Computed values

Sn$_3$TiS$_4$Se$_4$ (Pm), uniaxial ε_[010] = +3%, ε$_⊥$ = 0 / r²SCAN+rVV10 / mean distance to the nearest neighbour: 2.578 Å / shortest distance from Ti to its first shell of neighbours: 2.419 Å / longest distance from Ti to its first shell of neighbours: 2.671 Å
SrLaO$_2$Br (I4mm) / r²SCAN / hole mass (harmonic mean over directions): 2.727 m_e / shear modulus (Hill average): 12.23 GPa / Young's modulus (Hill average): 33.18 GPa / elastic constant C11: 102.4 GPa / elastic constant C12: 27.16 GPa
Al$_4$Pt$_2$Mo (R-3m), fixed CrPt$_2$Al$_4$ cell / HSE / density of states within about 0.4 eV of the Fermi level: 0.498 states/eV per atom
Ni$_7$Ca$_3$SiGe (R-3m), R-3m chemical order, 100% hetero-pairs / LDA / calculated band gap: 0.00 eV
PtLaSbO$_6$ (P-31m) / r²SCAN / formation energy: -1.96 eV per atom
Co$_2$Fe$_2$Si (R-3m) / LDA / elastic constant C13: 125.3 GPa / elastic constant C33: 455.2 GPa / elastic constant C44: 98.58 GPa / largest spin moment on one atom: 2.137 μB / magnetocrystalline anisotropy (positive for an easy axis): 0.089 meV/atom / magnetocrystalline anisotropy per volume (positive for an easy axis): 1.389 MJ/m³
GaAg$_2$In$_6$ (P-3m1) / PET-MAD-S 1.6 (machine-learned potential) (remark: without LO-TO splitting) / highest zone-center phonon frequency: 133 cm⁻¹
AgBa$_2$LiAs$_2$ (P-6m2) / N12 / volume: 26.7 Å³ per atom
GaZnCu$_2$Te$_4$ (Aem2) / GGA-PBEsol / volume: 26.3 Å³ per atom
tetragonal perovskite barium titanate, -1.2% axial strain in the [110] direction / vdW-DF-C09 / volume: 12.7 Å³ per atom [observed: unstrained BaTiO3 (P4mm): volume = 12.86 Å³/atom (diffraction)]
NbCo4Al3 (I4/mmm) / GGA-PBEsol / volume: 12.0 Å³ per atom
NiCoGe$_2$Si$_2$ (R3m) / MACE-MPA-0 (machine-learned potential) / volume: 14.4 Å³ per atom